Within r2SCAN meta-GGA, TiTa2WN4 [P-6m2] is found to have an average volume per atom of 10.4 Å^3/atom.
Within r2SCAN meta-GGA, Cr2V2N5 [I4/mmm] is found to have an average volume per atom of 9.3 Å^3/atom.
Within DFT (PBE), Cs3SnTe [P63/mmc] is found to have an average volume per atom of 73.0 Å^3/atom.
CsRbNb2Cl6 [Fm-3m] was studied in r2SCAN meta-GGA, where its site magnetic moment (max.) equals 1.80 μ_B, its μ_0M_s equals 0.00 T and its min(E_non-FM) − E_FM equals -206 meV per magnetic atom.
rutile (titanium dioxide) was studied in r2SCAN+rVV10, where its crystallographic density D_x equals 4.28 g/cm³ and its atomisation energy per atom equals 6.91 eV/atom. Measurements on it find a density of 4.25 g/cm³ (rutile, from X-ray cell) and a cohesive energy of 458 kcal/mol, or 6.62 eV per atom (rutile).
Ti2Cr3Si [P63/mmc] was studied in r2SCAN meta-GGA, where its K_0 equals 200 GPa.
La4Cu2Fe2O11 [Pm] was studied in r2SCAN+rVV10, where its average volume per atom equals 12.3 Å^3/atom.
Within r2SCAN meta-GGA, BaAg3Ge2 [P6/mmm] is found to have an average volume per atom of 22.5 Å^3/atom.
Within DD-RSH-CAM with spin-orbit coupling, Rb2Hg3Se4 [Ibam] is found to have a calculated DD-RSH-CAM direct–fundamental gap difference E_g,dir − E_g of 0.04 eV.
Hg3AsS4Cl [P63mc] was studied in HSE06 hybrid DFT, where its calculated E_g^dir equals 2.73 eV and its calculated E_g (with SOC) equals 2.27 eV. When it is measured, the band gap is 2.41 eV (optical absorption).
Within r2SCAN meta-GGA, Ti2NiC2 [I4/mmm] is found to have a magnetic moment per atom of 0.00 μB/atom.
Within r2SCAN+U, Li7Co3O10 [C2/m] is found to have a magnetic moment per atom of 0.00 μB/atom.
MgSiO2(OH)2 [Pm] was studied in HSE06+D3, where its average volume per atom equals 7.0 Å^3/atom.
Ca3Ag2 [R-3] was studied in r2SCAN meta-GGA, where its crystallographic density D_x equals 3.80 g/cm³, its E_compound − E_competing phases equals 0 meV atom⁻¹, its atomisation energy per atom equals 2.66 eV/atom and its total density of states (TDOS) at E_F equals 0.63 per eV per atom.
Mg2Cu3Si [R-3m] was studied in DFT (PBE), where its G-modulus equals 64 GPa and its Young's modulus E equals 157 GPa.
Within r2SCAN meta-GGA, Fe2NiPt [P4/mmm] is found to have a μ0H_a (r2SCAN, self-consistent) of 8.4 T, a magnetic hardness parameter κ (self-consistent r2SCAN) of 1.61, a theoretical maximum BH product from self-consistent r2SCAN calculations of 522 kJ/m³ and a magnetization μ_0M (r2SCAN) of 1.62 T.